Computed values

Q: What does PBEsol give for YMn2Ga2C [P4/mmm, tetragonal]?
A: The calculated energy band gap is 0.0 eV.

Task: estimate the PBEsol result for BaZrAs2 [P63/mmc, hexagonal].
Answer: lowest zone-center optical phonon frequency (negative if imaginary) 61.49 cm-1

Q: What does PBEsol give for Cu2GaBS4 [I-42m] (remark: doubtful)?
A: The mean clamped-ion dielectric constant is 8.833 and the orientationally averaged refractive index in the long-wavelength limit is 2.972.

Q: What does r²SCAN0 give for ordered Mg0.75Zn0.25O [Cmmm, orthorhombic]?
A: The calculated E_g^dir is 6.602 eV.

Q: What does HISS give for CdIn2SnAs4 [I-42m]?
A: The effective mass of electrons is 0.04 m_0.

Task: estimate the PBEsol result for ordered Sn0.1Ge0.1Si0.8 [Cm, monoclinic] (remark: doubtful: the gap is so narrow that the bands may be inverted).
Answer: effective mass of electrons 0.25 m_0

Task: estimate the GAM result for Zr6WPt [I4/mmm, tetragonal] (uniaxial strain ε = -2.4% along [110]).
Answer: calculated energy band gap 0.0 eV

Task: estimate the r2SCAN result for TaWMo2 [Cmmm].
Answer: electron-phonon coupling constant λ 0.207 and mean free path of electrons at 300 K 22.81 nm

Task: estimate the HSE06+D3 result for Ar [Pm-3n, cubic] (remark: doubtful: two programs disagree under rVV10).
Answer: lattice constant a 7.127 Å, mean distance to the closest neighbouring atom 3.669 Å, shortest bond length from Ar to its first coordination sphere 3.564 Å and largest Ar–ligand distance in the first coordination shell 4.365 Å

Q: What does HSE06 give for Zn4NiAu [P4/mmm, tetragonal]?
A: The lowest zone-center optical phonon frequency (negative if imaginary) is 73.92 cm-1.

Q: What does HSE06 give for Ta2Nb2CN [P3m1]?
A: The N(E) within ~0.2 eV of E_F is 0.314 states/eV per atom.

Task: estimate the HISS result for ordered Cs0.5K0.5InO [Cm, monoclinic].
Answer: volume per atom 26 Å³/atom

Q: What does HSE06 give for Y4Te3SeF4 [Cm, monoclinic]?
A: The calculated energy band gap is 1.3 eV.

In the lab, KN3 (I4/mcm) shows a highest zone-centre phonon of 2030 cm⁻¹ (powder, IR spectroscopy).
Q: What does HSEsol give for KN3 [R-3m, rhombohedral] (remark: without LO-TO splitting)?
A: The ω_max(Γ) is 2294 cm-1.

Q: What does PET-OMAD-S (machine-learned potential) give for Rh2InSn [P4/mmm, tetragonal]?
A: The B_0 is 159 GPa.

Task: estimate the HSE06+D3(BJ) result for Bi2SSeTe [P21/m, monoclinic] (remark: doubtful: it includes the strain energy of another functional's geometry).
Answer: formation enthalpy -0.4 eV/atom

Q: What does HSEsol give for GaB2NSb2 [P3m1, trigonal] (same cell size and shape as GaB2NAs2)?
A: The calculated energy band gap is 0.0 eV.

Q: What does PBEsol+SOC give for Ti4WCo3 [P4/mmm, tetragonal]?
A: The calculated energy band gap is 0.0 eV.

Q: What does PBEsol give for ordered Fe2As0.5P0.5 [Imma, orthorhombic] (remark: not the ground state)?
A: The ρ_calc is 7.947 g cm⁻³, the mean distance to the closest neighbouring atom is 2.235 Å, the lattice constant a is 4.886 Å, the lattice parameter b is 4.921 Å, the lattice parameter c is 11.45 Å and the mean P–neighbor distance (9 nearest neighbors) is 2.360 Å.

Q: What does r2SCAN give for ordered SiSe1.5S0.5 [C2, monoclinic]?
A: The B_0 is 26 GPa.

Task: estimate the LDA result for CsNaSn2O3 [C2, monoclinic].
Answer: calculated E_g^dir 1.720 eV

Task: estimate the MS0 result for ZnPbHgSnS4 [Pmm2] (remark: doubtful: it includes the strain energy of another functional's geometry).
Answer: formation enthalpy -0.3 eV/atom

Task: estimate the r2SCAN result for HfNi2P2 [P-3m1, trigonal] (same cell size and shape as TaNi2P2).
Answer: ρλ figure of merit for c-axis transport 7.620 10⁻¹⁶ Ω m²

Q: What does HSE06 give for ordered K0.5Na1.5Te [P-4m2, tetragonal] (remark: doubtful: it includes the strain energy of another functional's geometry)?
A: The formation enthalpy is -1.0 eV/atom.